Computed values

TiW7 (P4/mmm), (111) surface by DFT-r2SCAN → E_vac − EF 4.15 eV
fluorite-type CoSi2 (No. 225) by DFT-r2SCAN → heat of formation -0.40 eV per atom; vs experiment: formation enthalpy = -102.8 kJ/mol
Sr3Ga2As4 (No. 15) by HSE06 with spin-orbit coupling where it matters, at 300 K → valence-band DOS effective mass md* from HSE06 0.35 m0
ZnGeTeO6 (No. 149) by DFT-r2SCAN → computed minimum vertical gap between the valence and conduction bands 2.93 eV
BaMo2O3(PO4)(P2O7) (No. 9) by r²SCAN+U (remark: without LO-TO splitting) → highest phonon wavenumber at q = 0 (without LO–TO splitting) 1204 cm^-1
Pd25Ge9 (No. 147), (10-10) slab by r²SCAN+rVV10 → γ_surf 1.69 J m⁻²
Cd4Te3S (No. 115) by r²SCAN+rVV10 → total magnetic moment per atom 0.00 Bohr magnetons per atom
CsBSe3 (No. 14) by r²SCAN+rVV10 → computed band gap 1.95 eV
MgZrO3 (R3c) by DFT-HSE06 → computed minimum vertical gap between the valence and conduction bands 6.45 eV
clinopyroxene MgGeO3 (C2/c) by r²SCAN, of the electrons alone, at long wavelengths → Δn 0.034, refractive index 1.780; vs experiment: MgGeO3 (phase not stated): refractive index = 1.741 (at 589 nm, least principal value)
Zn5SeS4 (No. 119), temperature: 300, mass of: Se, mass: 32.1 by Boltzmann equation in r²SCAN, with Se's mass set to 32.1 → Tr(κph)/3 at T = 300 K from the phonon Boltzmann equation at the r2SCAN level, with one atomic species assigned a different mass 27.75 W m-1 K-1, r2SCAN Boltzmann-transport lattice thermal conductivity κl along the best-conducting direction at 300 K after mass substitution on one element 29.49 W m-1 K-1, lowest directional κL at 300 K (r2SCAN, phonon BTE, mass of one element altered) 24.29 W m-1 K-1, r2SCAN-BTE phonon thermal conductivity anisotropy factor (highest/lowest direction) at 300 K after changing the atomic mass of one element 1.21, orientationally averaged lattice thermal conductivity κl at 300 K with monoisotopic elements and mass substitution on one species (Peierls–Boltzmann equation, r2SCAN) 30.25 W m-1 K-1, mean fractional linewidth ⟨Γ/ω⟩ at T = 300 K from the phonon BTE (r2SCAN, one element assigned a different mass) 1.78 %
Li4TiO4 (No. 63), (110) slab by DFT-r2SCAN → γ_surf 0.57 J m⁻²
CaGaTi(PO4)3 (No. 161) by r²SCAN+U → four-phonon scattering fraction for heat-carrying modes at 300 K from the Boltzmann transport equation with r2SCAN+U 35.5 %
Cu2InAlS4 (No. 82) by strained cells' stresses (r²SCAN) → longitudinal modulus used as AMSET input 122 GPa
Ag4Bi2O5 (No. 52) by DFT-HSE06 → volume per atom 17.5 Å3/atom; vs experiment: volume = 16.22 Å³/atom (diffraction)
ZrTaSi (No. 62) by DFT-r2SCAN → logarithmic average phonon frequency ω_log in r2SCAN 20.6 meV, λep⟨(ħω)²⟩ with the r²SCAN functional 198 meV²